Simulation summary

According to LDA, monoclinic NbTiSi4 [C2/m, monoclinic] (under biaxial strain of -0.75% in the (001) plane) has a density of states within about 0.4 eV of the Fermi level of 0.383 states/eV per atom, an energy relative to the unstrained cell of 1.483 meV/atom and a mean in-plane stress, positive in tension of -2.079 GPa. At the PBE level, rhombohedral Mn4O3S3 [R32, rhombohedral] (under biaxial strain of +3% in the (0001) plane) (remark: doubtful: the gap is so narrow that the bands may be crossed or inverted) shows a calculated smallest direct gap of 0.248 eV. According to MACE-MPA-0 (machine-learned potential), Co10NiCu [P3m1] (remark: without LO-TO splitting) has a highest zone-center phonon frequency of 260 cm⁻¹. According to PBE+U, orthorhombic Ba2La2V4O11 [Cmmm, orthorhombic] has a formation energy of -3.02 eV per atom. According to PET-OMat-S (machine-learned potential), rhombohedral LiAlS2 [R-3m, rhombohedral] has a bulk modulus of 65 GPa. According to PBEsol, SiGe [P-6m2] (-1% biaxial strain in the (10-10) plane) has an energy relative to the unstrained cell of 2.620 meV/atom and a mean in-plane stress, positive in tension of -1.957 GPa. At the PET-OMat-S (machine-learned potential) level, rhombohedral PdCoSi4 [R-3m, rhombohedral] shows a volume of 14.4 Å³ per atom. At the MACE-MPA-0 (machine-learned potential) level, LiNbO3 [P4mm] (+2.25% shear strain between [001] and [110]) (remark: without LO-TO splitting) shows a highest zone-center phonon frequency of 738 cm⁻¹. Experiment gives unstrained LiNbO3 (R-3) a highest zone-centre phonon of 738 cm⁻¹ (powder, Raman scattering). At the PBEsol level, SnSi2 [I4/mmm] shows a density of states within about 0.2 eV of the Fermi level of 0.463 states/eV per atom, a mean Fermi velocity of 11.55 10⁵ m/s and an energy relative to the P-3m1 structure of 128.0 meV/atom. According to PW91, rhombohedral Zr4WSi5 [R-3m, rhombohedral] (remark: doubtful) has a density of states within about 0.2 eV of the Fermi level of 0.368 states/eV per atom. At the PBEsol level, rhombohedral CuCNSe [R3m, rhombohedral] shows a static dielectric constant of 5.9. At the RPBE level, trigonal BaMg2F6 [P-3m1, trigonal] (remark: doubtful: it includes the strain energy of another functional's geometry) shows a formation energy of -3.27 eV per atom. At the PBE level, tetragonal Ni2PCl [P4mm, tetragonal] shows a density of states within about 0.4 eV of the Fermi level of 0.851 states/eV per atom. At the PBEsol level, zinc-blende ZnSe (under biaxial strain of -1.5% in the (110) plane) shows a lowest optical phonon at the zone centre (negative if imaginary) of 214.2 cm⁻¹. At the PBE+D3 level, rhombohedral InTe [R3m, rhombohedral] (at the lattice parameters of InSe) shows a calculated smallest direct gap of 0.997 eV. In experiments on unstrained InTe (tetragonal TlSe-type, I4/mcm), the band gap is 0.4 eV (77 K, scanning tunnelling spectroscopy). At the PBE level, rhombohedral ordered Mg0.4Zn0.6O [R-3m, rhombohedral] (6 GPa) shows a lattice constant a of 3.008 Å, a lattice constant c of 36.84 Å, a density of 5.606 g/cm³, a mean distance to the nearest neighbour of 2.119 Å, a shortest distance from O to its first shell of neighbours of 2.096 Å and a longest distance from O to its first shell of neighbours of 2.148 Å. At the PBEsol level, monoclinic ZrGe3O8 [P2/c, monoclinic] (P2/c chemical order, 25% hetero-pairs) shows a volume of 11.4 Å³ per atom. At the PBE level, In2ZrN2S2 [P-6m2] (at 8 GPa) shows a change in volume of -6.270 %. According to PBEsol, tetragonal Fe5CoPtNi [P4/mmm, tetragonal] (under uniaxial strain of +1.6% in the [010] direction, other dimensions fixed) has a density of states within about 0.2 eV of the Fermi level of 0.997 states/eV per atom, a spin polarisation near the Fermi level of -48.15 %, a largest spin moment on one atom of 2.638 μB, an energy relative to the unstrained cell of 1.605 meV/atom and a uniaxial stress, positive in tension of 3.536 GPa. At the WC level, BiRuLa2O6 [R3] (at 10 GPa) shows a density of states within about 0.2 eV of the Fermi level of 0.339 states/eV per atom, a spin polarisation near the Fermi level of -97.68 % and a largest spin moment on one atom of 0.591 μB. According to PBE, a two-dimensional crystal of ordered Sn0.75Ge0.25Te (remark: doubtful) has an electron affinity of 3.71 eV. According to PBEsol, tetragonal BaSrTi2O6 [P4mm, tetragonal] (uniaxial strain ∥ [100]: +2.4%) has a calculated band gap of 1.79 eV. Measurements on Ba0.5Sr0.5TiO3 (alloy, Pm-3m) find an optical gap of 3.05 eV (film, spin-coated at 5500 rpm on Si, annealed at 850 C, Tauc plot from reflectance). According to SevenNet-l3i5 (machine-learned potential), tetragonal LaMnRuSi2 [I-4m2, tetragonal] has a volume of 17.6 Å³ per atom. According to PBE, orthorhombic TiSi2O6 [C222, orthorhombic] (under biaxial strain of -2% in the (001) plane) has a volume of 15.7 Å³ per atom.